DFT results

- CuGaSeS (I212121), 1 + 1 superlattice: PBE density 4.868 g cm⁻³, average nearest-neighbor distance 2.350 Å, unit-cell parameter a 5.494 Å, b-axis lattice constant 5.532 Å, c 10.97 Å, mean separation ⟨d⟩ between selenium and its 4 closest neighbors 2.444 Å
- trigonal lithium niobate: PET-OMat-S (machine-learned potential) atomic volume 11.1 Å³ per atom [experiment: volume 10.62 Å³/atom (293 K, diffraction)]
- HfZrNb2Se8 (P2/m): rev-vdW-DF2 formation enthalpy -1.07 eV atom⁻¹
- CrPI, sheet: HSE06 magnetization M 0.67 μB/atom
- scandium gallium oxide ScGaO3 (R3c): r2SCANh calculated bandgap 5.50 eV
- PdNiSeTe (P3m1): PBE calculated bandgap 0.00 eV
- intermetallic CoIrNi2Cu4 (Pc), (2,2) superlattice: PET-OMat-S (machine-learned potential) atomic volume 11.9 Å³ per atom
- intermetallic AgAuCu2Sn2 (I4mm), (1,1) superlattice: MACE-MPA-0 (machine-learned potential) incompressibility 72 GPa